## RuIr<sub>3</sub> [Pm-3m]
PBE results
bulk elastic modulus: 343 GPa
expt.: Ir0.75Ru0.25 (alloy, Fm-3m): bulk modulus 332 GPa (X-ray diffraction in a diamond anvil cell)

## NaYF4 [R-3m]
PBE results
formation energy from the elements: -3.66 eV/atom
expt.: NaYF4 (alloy, P-6): formation enthalpy -2311 kJ/mol (298 K, oxide melt solution calorimetry)

## bcc elemental tantalum
rev-vdW-DF2 results
bulk elastic modulus: 198 GPa
expt.: bulk modulus 193 GPa

## α-cristobalite silicon(IV) oxide(001) surface [P4<sub>1</sub>2<sub>1</sub>2], 7.0 Å film
HSE06@PBE results
ionisation energy: 9.45 eV
expt.: SiO2 (amorphous): ionisation energy 9.4 eV

## ordered W<sub>0.5</sub>Mo<sub>0.5</sub>(100) surface [C2/m], 4.4 Å film
r²SCAN+SOC results
remark: doubtful: it includes the strain energy of another functional's geometry
E<sub>surf</sub>: 3.15 J/m²

## TiTaGe<sub>2</sub>Si<sub>2</sub>(110) surface [F222], 4.2 Å film
PBEsol results
mean nearest-neighbour (NN) spacing: 2.509 Å
film thickness t from the outermost nuclear positions: 3.124 Å
minimum interatomic distance: 2.492 Å

## Al<sub>2</sub>CS(11-20) surface [R3m], 8.7 Å film
PBEsol+D3(BJ) results
calculated E<sub>gap</sub>: 0.58 eV

## HfZrNbN3 [I4mm]
r²SCAN results
density of states within about 0.2 eV of the Fermi energy: 0.357 states/eV per atom